Calculated properties

- ZrTi3MoN5 in R3m, -0.8% biaxial strain in the (0001) plane: RPBE near-Fermi-level density of states (DOS, window half-width ≈ 0.2 eV) 0.370 states/eV per atom
- sodium iron oxide Na₄FeO₃ in Cc, monoclinic, treated as non-magnetic: DFT-r2SCAN lattice parameter a 10.63 Å, length of lattice vector b 5.745 Å, cell parameter along the c axis 8.501 Å, D_calc 2.840 g/cc, nearest-neighbor distance averaged over all atoms 2.035 Å; vs observed: Na4FeO3 (Cc): a = 10.967, b = 5.82, c = 8.224 Å (diffraction, on the paper's own axes), density 2.75 g/cm³ (single crystal)
- manganese oxide Mn₃O₄ in Fdd2, orthorhombic, -2.4% strain applied along the [001] axis: PET-OMat-S (machine-learned potential) (remark: doubtful) average volume per atom 11.9 Å^3/atom; vs observed: unstrained Mn3O4 (I41/amd): volume 11.22 Å³/atom (diffraction)
- zinc blende GaBi: DFT-r2SCAN average volume per atom 32.0 Å^3/atom